Q: What does r²SCAN+U give for SrMnO3 (Pnma)?
A: The atomic volume is 12.6 Å^3/atom.
Measurements on SrMnO3 (P63/mmc) find a volume of 11.64 Å³/atom (diffraction).

Task: estimate the r²SCAN result for Ta5VP2 (C2).
Answer: atomic volume 15.8 Å^3/atom

Q: What does r²SCAN give for LuRu3Si2 (P6/mmm)?
A: The atomic volume is 15.7 Å^3/atom.

Q: What does GGA-PBE give for Ni2ZrSb (P63/mmc)?
A: The atomic volume is 16.1 Å^3/atom.

Task: estimate the r²SCAN result for LiCrSe2 (P63/mmc).
Answer: atomic volume 19.2 Å^3/atom

Q: What does r²SCAN+rVV10 give for NaLuHf2O6 (Pmn21)?
A: The atomic volume is 12.2 Å^3/atom.

Q: What does GGA-PBE give for LiGaGe (P63mc)?
A: The atomic volume is 17.7 Å^3/atom.
Experimentally, it has a volume of 17.07 Å³/atom (diffraction).

Task: estimate the r²SCAN result for Co3Ni3BP2 (P-62m).
Answer: atomic volume 9.9 Å^3/atom

Q: What does r²SCAN+rVV10 give for Rb5Sc3Mo2S10 (C2/m)?
A: The atomic volume is 23.1 Å^3/atom.

Task: estimate the r²SCAN result for PtSiS (Pca21).
Answer: atomic volume 16.3 Å^3/atom

Task: estimate the r²SCAN result for YRu2 (Fd-3m).
Answer: atomic volume 17.7 Å^3/atom

Q: What does r²SCAN give for Ca3In2Si3O12 (Ia-3d)?
A: The atomic volume is 11.7 Å^3/atom.
Experimentally, Ca3In2Si3O12 (Ia-3d) has a volume of 11.74 Å³/atom (diffraction).

Q: What does GGA-PBE give for Cs3Ta2Te6 (Cmmm)?
A: The atomic volume is 44.7 Å^3/atom.

Task: estimate the r²SCAN result for TaW (Pm-3m).
Answer: atomic volume 16.8 Å^3/atom

Q: What does GGA-PBEsol give for TbS2 (P21/c)?
A: The atomic volume is 19.5 Å^3/atom.

Q: What does r²SCAN give for CoMn2TaO6 (P1)?
A: The atomic volume is 10.8 Å^3/atom.

Q: What does r²SCAN give for La3SnN (Pm-3m)?
A: The atomic volume is 26.7 Å^3/atom.

Q: What does r²SCAN+rVV10 give for CsMn2AsS (Cmcm)?
A: The atomic volume is 25.0 Å^3/atom.

Q: What does r²SCAN+U give for MnI2 (P63mc)?
A: The atomic volume is 36.1 Å^3/atom.

Task: estimate the r²SCAN result for LiRu2Si (Fm-3m).
Answer: atomic volume 12.0 Å^3/atom

Task: estimate the GGA-PBEsol result for KVO3 (C2/c).
Answer: atomic volume 16.9 Å^3/atom
Experimentally, KVO3 (Pbcm) has a volume of 15.87 Å³/atom (diffraction).

Q: What does r²SCAN+rVV10 give for AcSe (P63/mmc)?
A: The atomic volume is 31.8 Å^3/atom.

Q: What does r²SCAN+rVV10 give for CsTlY2Te4 (P2/m)?
A: The atomic volume is 37.1 Å^3/atom.

Task: estimate the r²SCAN result for Cu4Mn7O16 (C2221).
Answer: atomic volume 10.2 Å^3/atom